First-principles data

half-Heusler ZrPdPb (F-43m, cubic), temperature: 300 K by r2SCAN -> frequency at 50% cumulative lattice thermal conductivity for 100 nm grains 64 cm-1, frequency at 90% cumulative lattice thermal conductivity for 100 nm grains 140 cm-1
As5 Co5 Ta4 (I-4, tetragonal), holes in the valence band by r2SCAN + spin-orbit coupling (remark: The undoped crystal's own electrons and holes change the coefficient by 10 μV/K or more up to 10¹⁹ per cm³ at 900 K, and the second set's often at heavier doping and lower temperature too. Those values, of which some even have their sign reversed, hang on the gap, and on giving electrons and holes the same relaxation time. r2SCAN usually makes a gap too narrow. HSE06 gives these bands a gap of 1.81 eV; The holes are so heavy that they may hop rather than move in bands, which the calculation assumes) -> maximum PF/τ at 300 K 14 ×10¹⁰ W/(m K² s), maximum PF/τ at 600 K 14 ×10¹⁰ W/(m K² s), maximum PF/τ at 900 K 13 ×10¹⁰ W/(m K² s)
NaZnHP2O7 (P-1), at 300 K by r2SCAN -> a-axis lattice thermal conductivity of a single 100 nm grain 1.8 W/m-K, κL ∥ b (within one 100 nm grain) 1.4 W/m-K, grain-interior phonon thermal conductivity parallel to c at 100 nm grain size 1.4 W/m-K
O6 Sc2 W1 (P42/mnm, tetragonal) by r2SCAN -> first moment of the normalized scandium partial phonon density of states 268 cm-1, first moment of the normalized tungsten partial phonon density of states 183 cm-1, first moment of the normalized oxygen partial phonon density of states 446 cm-1
Hf3ZrO8 (P1) by r2SCAN -> average linear thermal expansion coefficient at 1300 K 8.5 ppm/°C
Ni1 O4 Sn1 Zn1 (Imma, orthorhombic) by r2SCAN+U -> high-frequency edge of the phonon DOS 666 cm-1, frequency of the highest longitudinal optical (LO) mode at the Γ point 666 cm-1, DOS-weighted average phonon frequency ωav 353 cm-1, ΘD from the first moment of the phonon DOS 677 K, widest gap in the phonon density of states 0 cm-1, zero-point vibrational energy (ZPVE) 65.6 meV per atom
Ca3 H10 Rb4 (I4/mmm, tetragonal) by r2SCAN -> Rb c-axis RMS displacement at 298 K 0.147 Å, Rb RMS displacement ⊥ c at 298 K 0.157 Å, Ca c-axis RMS displacement at 298 K 0.112 Å, Ca RMS displacement ⊥ c at 298 K 0.106 Å, H c-axis RMS displacement at 298 K 0.207 Å, H RMS displacement ⊥ c at 298 K 0.211 Å
In3 Rb1 S5 (P2/m, monoclinic), temperature: 300 K by r2SCAN+rVV10 -> median group velocity of heat-carrying phonons along the direction of highest thermal conductivity 1.5 km s⁻¹, median relaxation time of heat-carrying phonons along the highest-κ direction 2.0 ps
Al2 Ru3 Si3 (P-1, triclinic), electrons as charge carriers by HSE06 + spin-orbit coupling -> S at carrier concentration 1e+18 cm⁻³ and T = 900 K 294 μV/K, S at carrier concentration 1e+19 cm⁻³ and T = 900 K -108 μV/K, S at carrier concentration 1e+20 cm⁻³ and T = 900 K -353 μV/K, S at carrier concentration 1e+21 cm⁻³ and T = 900 K -178 μV/K
Cl6 Mo1 Na3 (P-31c, trigonal) by r2SCAN+U+rVV10 -> single-axis rms displacement u_rms (Na, 298 K) 0.162 Å, single-axis rms displacement u_rms (Mo, 298 K) 0.126 Å, single-axis rms displacement u_rms (Cl, 298 K) 0.159 Å
CrSnVO6 (P42nm), at 300 K by r2SCAN+U -> 50% quantile of the κL-weighted phonon frequency distribution 73 cm-1, 90% quantile of the κL-weighted phonon frequency distribution 240 cm-1
Ca1 F6 Ga1 Li1 (P-31c, trigonal), holes in the valence band by r2SCAN + spin-orbit coupling (remark: The holes are so heavy that they may hop rather than move in bands, which the calculation assumes) -> S at carrier concentration 1e+18 cm⁻³ and T = 300 K 886 μV/K, S at carrier concentration 1e+19 cm⁻³ and T = 300 K 688 μV/K, S at carrier concentration 1e+20 cm⁻³ and T = 300 K 490 μV/K, S at carrier concentration 1e+21 cm⁻³ and T = 300 K 295 μV/K
F6 Ni2 Sr1 (P-31m, trigonal) by r2SCAN+U -> high-frequency edge of the phonon DOS 497 cm-1, frequency of the highest longitudinal optical (LO) mode at the Γ point 497 cm-1, DOS-weighted average phonon frequency ωav 260 cm-1, ΘD from the first moment of the phonon DOS 499 K, widest gap in the phonon density of states 12 cm-1, zero-point vibrational energy (ZPVE) 48.4 meV per atom
Ba1 La2 O8 Te1 (P-1, triclinic) by r2SCAN -> Ba a-axis RMS displacement at 298 K 0.141 Å, u_rms(Ba) along b at 298 K 0.138 Å, Ba c-axis RMS displacement at 298 K 0.087 Å, La a-axis RMS displacement at 298 K 0.089 Å, u_rms(La) along b at 298 K 0.077 Å, La c-axis RMS displacement at 298 K 0.080 Å
ordered Cd0.2Zn0.8Te0.8S0.2 (Imm2, orthorhombic), holes in the valence band by r2SCAN + spin-orbit coupling -> S at carrier concentration 1e+18 cm⁻³ and T = 900 K 598 μV/K, S at carrier concentration 1e+19 cm⁻³ and T = 900 K 401 μV/K, S at carrier concentration 1e+20 cm⁻³ and T = 900 K 216 μV/K, S at carrier concentration 1e+21 cm⁻³ and T = 900 K 86 μV/K
Ba1 Hf1 O9 Si3 (P-6c2, hexagonal) by r2SCAN -> Ba c-axis RMS displacement at 298 K 0.133 Å, Ba RMS displacement ⊥ c at 298 K 0.096 Å, Hf c-axis RMS displacement at 298 K 0.062 Å, Hf RMS displacement ⊥ c at 298 K 0.070 Å, Si c-axis RMS displacement at 298 K 0.071 Å, Si RMS displacement ⊥ c at 298 K 0.066 Å
Ca1 Lu2 O4 (Fd-3m, cubic), electrons as charge carriers by HSE06 + spin-orbit coupling -> maximum PF/τ at 300 K 2.6 ×10¹⁰ W/(m K² s), maximum PF/τ at 600 K 7.2 ×10¹⁰ W/(m K² s), maximum PF/τ at 900 K 15 ×10¹⁰ W/(m K² s)
mullite-type Al5O6(BO3), temperature: 300 K by r2SCAN -> cubic anharmonicity of the forces at classical thermal amplitudes as a percentage of the harmonic term 12, four-phonon scattering as a percentage of all scattering of heat-carrying phonons 9, percentage contribution of tunneling to thermal conductivity 7
CoSO4 (Cmcm) by r2SCAN+U -> single-axis rms displacement u_rms (Co, 298 K) 0.086 Å, single-axis rms displacement u_rms (S, 298 K) 0.074 Å, single-axis rms displacement u_rms (O, 298 K) 0.095 Å
Sc1 Te2 Tl1 (R-3m, rhombohedral) by r2SCAN+rVV10 -> phonon free energy at 50 K 17 meV per atom, phonon free energy at 100 K 8 meV per atom, phonon free energy at 200 K -24 meV per atom, phonon free energy at 298 K -67 meV per atom, phonon free energy at 600 K -245 meV per atom, phonon free energy at 1000 K -542 meV per atom
Ba3 Ca1 Ir1 O6 (R-3c, rhombohedral) by r2SCAN -> phonon free energy at 50 K 49 meV per atom, phonon free energy at 100 K 46 meV per atom, phonon free energy at 200 K 33 meV per atom, phonon free energy at 298 K 10 meV per atom, phonon free energy at 600 K -98 meV per atom, phonon free energy at 1000 K -298 meV per atom
Bi1 F5 (C2/c, monoclinic) by r2SCAN+rVV10 (remark: without LO-TO splitting) -> maximum zone-center phonon frequency (no LO-TO splitting) 612 cm-1 [measured: Bi1 F5 (I4/m): highest zone-centre phonon 618 cm⁻¹ (powder, 293 K, infrared spectroscopy)]
O3 Pb2 (Cmcm, orthorhombic) by r2SCAN+rVV10 -> cv at 298 K 0.232 J g⁻¹ K⁻¹
Al4 In1 S7 (Pmn21, orthorhombic), temperature: 600 K by r2SCAN -> 50% quantile of the κL-weighted phonon frequency distribution 32 cm-1, 90% quantile of the κL-weighted phonon frequency distribution 149 cm-1